Computed values

- ZrWSe4 [P2/m]: PBE+D3(BJ) volume 21.3 Å³/atom
- cubic CaF2, under biaxial strain of -1% in the (001) plane: PW91 mean electron effective mass 0.55 m_e
- ordered Sc0.4In0.2Al0.4N [#71]: r2SCAN (remark: doubtful) hole mass (harmonic mean over directions) 0.517 m_e
- Li2NbBiO6 [#148]: GW (G0W0 from PBE) calculated band gap 2.23 eV
- GeHf2N4 [#6]: r2SCAN (remark: doubtful: it includes the strain energy of another functional's geometry) formation energy -1.12 eV/atom
- ordered In0.25Ga0.5Al0.25As [#6], under uniaxial strain of +1.6% in the [010] direction: SCAN calculated band gap 0.75 eV
- tetradymite-type Sb2SeTe2 [#166], under uniaxial strain of +3.6% in the [0001] direction: PBE+D3(BJ) lattice constant a 4.157 Å, lattice constant c 30.36 Å, density 6.334 g/cm³, mean distance to the nearest neighbour 2.987 Å, shortest distance from Se to its first shell of neighbours 3.000 Å, longest distance from Se to its first shell of neighbours 3.000 Å; vs measured: unstrained Sb2SeTe2 (rhombohedral tetradymite, R-3m): a = 4.178, c = 29.896 Å (300 K, hexagonal setting, powder XRD)
- MgHfO3 [#64]: LDA mean electron effective mass 0.54 m_e
- B2 NiAl [#221], under uniaxial strain of +1% in the [111] direction: PET-OMAD-S (machine-learned potential) volume 11.8 Å³/atom; vs measured: unstrained NiAl (Pm-3m): volume 11.96 Å³/atom (diffraction)
- NbZrTi2Si4 [Pm]: r2SCAN density of states within about 0.2 eV of the Fermi level 0.425 states/eV per atom
- BaTiTe2H2 [Pmm2], +2.25% biaxial strain in the (100) plane, other dimensions held: SevenNet-0 (machine-learned potential) (remark: without LO-TO splitting) highest zone-center phonon frequency 1746 cm-1
- LiCaHSnO4 [P21]: MACE-MPA-0+D3(BJ) (machine-learned potential) formation energy -2.15 eV/atom
- Ni2PAs [Amm2], +4.5% uniaxial strain along [010]: PBEsol lattice constant a 4.857 Å, lattice constant b 3.652 Å, lattice constant c 17.85 Å, density 7.025 g/cm³, mean distance to the nearest neighbour 2.323 Å, shortest distance from P to its first shell of neighbours 2.265 Å
- LiSbOSe [#160]: vdW-DF-C09 (remark: without LO-TO splitting) highest zone-center phonon frequency 348 cm-1
- Ti2PbC MAX phase, under biaxial strain of -1.5% in the (0001) plane: PBEsol volume 14.9 Å³/atom
- gamma-LiAlO2, under biaxial strain of +1.6% in the (001) plane: PBEsol volume 10.7 Å³/atom; vs measured: unstrained LiAlO2 (P41212): volume 10.43 Å³/atom (345 K, diffraction)
- NbTi3O8 [#10]: PET-OMAD-S (machine-learned potential) volume 10.7 Å³/atom
- In2Sb2AlP5 [#8]: PBEsol density of states within about 0.2 eV of the Fermi level 0.137 states/eV per atom
- scheelite-type HfSiO4: PBEsol formation energy -3.19 eV/atom; vs measured: HfSiO4 (hafnon (zircon structure), I41/amd): formation enthalpy -2050.6 kJ/mol (298 K, drop solution calorimetry)
- W2SiGe [Pmmm]: r2SCAN formation energy 0.43 eV/atom
- VZrCN [#123]: revTPSS (remark: doubtful) density of states within about 0.2 eV of the Fermi level 0.603 states/eV per atom, mean Fermi velocity 4.453 10⁵ m/s
- ordered NaZnAs0.25P0.75 [#215]: PBEsol (remark: doubtful: the gap is so narrow that the bands may be inverted) hole mass (harmonic mean over directions) 0.061 m_e
- ordered Ge0.5Si0.5S2 [#82], under uniaxial strain of +1.5% in the [001] direction: PBE lowest optical phonon at the zone centre (negative if imaginary) 99.34 cm⁻¹
- InGa2BN4 [#6]: optB88-vdW hole mass (harmonic mean over directions) 0.396 m_e
- CoPtCu6 [#187], under biaxial strain of -0.75% in the (0001) plane: MACE-MPA-0 (machine-learned potential) energy relative to the unstrained cell 1.316 meV/atom, mean in-plane stress, positive in tension -2.303 GPa
- Ge2PBr, sheet, +1% biaxial strain in its plane: PBEsol mean distance to the nearest neighbour 2.481 Å, height between the outermost atoms 8.417 Å, shortest distance from Br to its first shell of neighbours 2.661 Å, longest distance from Br to its first shell of neighbours 2.661 Å
- zincblende MgSe: LDA formation energy -1.24 eV/atom; vs measured: MgSe (NaCl type (B1), Fm-3m): formation enthalpy -272 kJ/mol, or -1.41 eV/atom (298 K)
- Si2C3 [#160], at 6 GPa: r2SCAN+rVV10 calculated band gap 0.00 eV
- In2O3 [#164]: PBE volume 13.1 Å³/atom; vs measured: In2O3 (R-3c): volume 12.61 Å³/atom (diffraction)
- Mg5HgO6 [Cmmm]: MACE-MPA-0 (machine-learned potential) bulk modulus 138 GPa
- ordered Sn0.5Si1.5GeC [#8], under uniaxial strain of -1% in the [001] direction: PBEsol longest distance from C to its first shell of neighbours 2.222 Å, mean transverse strain 0.271 %
- YSc2N3 [#164]: PET-OMat-S (machine-learned potential) lowest optical phonon at the zone centre (negative if imaginary) 143.8 cm⁻¹